## ordered Mg0.5Hg0.5S (R-3m)
hybrid DFT (HSE06) results
calculated smallest direct gap: 3.133 eV
harmonic average of the effective mass of holes over crystal directions: 0.933 m_0

## krypton (Pm-3n)
HSE06+D3 results
calculated smallest direct gap: 8.448 eV
measured: Kr (solid, Fm-3m): band gap = 11.6 eV (single crystal)

## rubidium iridium sulfide (RbIrS2) (R3m)
hybrid DFT (HSE06) results
calculated smallest direct gap: 2.475 eV

## TaRbSCl4 (C2), (010)-plane biaxial strain: -1%
r2SCAN50 results
calculated smallest direct gap: 6.385 eV

## ordered Zr0.5Ti0.5O2Br2 (C2)
rVV10 results
calculated smallest direct gap: 1.814 eV

## KLaBaF6 (P-6), on the lattice of KLaPbF6
hybrid DFT (HSE06) results
calculated smallest direct gap: 9.214 eV

## HgAg2GeSe4 (I-42m)
HSE12 results
calculated smallest direct gap: 0.852 eV
harmonic average of the effective mass of holes over crystal directions: 0.219 m_0

## wurtzite GaP (P63mc), at 1 GPa
RS-DDH results
calculated smallest direct gap: 2.122 eV
measured: GaP (P63mc): band gap = 2.19 eV (nanostructure, film, 10 K, photoluminescence excitation)